According to PET-OMat-S (machine-learned potential), the Ti-Ru-Co-Ni compound Ti$_{4}$RuCo$_{4}$Ni (space group P4/mmm) has a volume of 13.0 Å³ per atom.

At the rVV10 level, C$_{14}$H$_{24}$N$_{2}$NiO$_{15}$P$_{4}$ (space group C2/c) (at 1.5 GPa) shows a volume of 8.9 Å³ per atom. In experiments on C14H24N2NiO15P4 (C2/c) at ambient pressure, the volume is 9.56 Å³/atom (293 K, diffraction).

At the DFT (r2SCAN) level, TiS (titanium sulfide) (space group P$\bar{6}$m2) (+2.4% (11$\bar{2}$0) biaxial strain) shows a volume of 15.4 Å³ per atom. As measured, unstrained TiS (R-3m) has a volume of 14.86 Å³/atom (diffraction).

According to DFT (r2SCAN), the Au-Ag-In compound Au$_{7}$Ag$_{2}$In$_{2}$ (space group Immm) has a volume of 19.0 Å³ per atom.

According to HSE06+D3(BJ), C$_{14}$H$_{8}$S$_{6}$ (space group P2$_{1}$/c) (at 4 GPa) (remark: doubtful: the cell isn't fully relaxed) has a volume of 10.7 Å³ per atom. As measured, C14H8S6 (P21/c) at ambient pressure has a volume of 13.42 Å³/atom (298 K, diffraction).

At the DFT (r2SCAN) level, the Y-Fe-Ga compound Y$_{3}$FeGa$_{5}$ (space group P$\bar{6}$2m) (remark: doubtful) shows a volume of 19.5 Å³ per atom.

According to hybrid DFT (HSE06), the Nb-Ga compound Nb$_{4}$Ga$_{3}$ (space group P6/mmm) has a volume of 16.3 Å³ per atom.

According to DFT (PBEsol), Cu$_{2}$FeAlO$_{4}$ (copper iron aluminum oxide) (space group P$\bar{3}$m1) (+2% (10$\bar{1}$0) biaxial strain) has a volume of 10.0 Å³ per atom.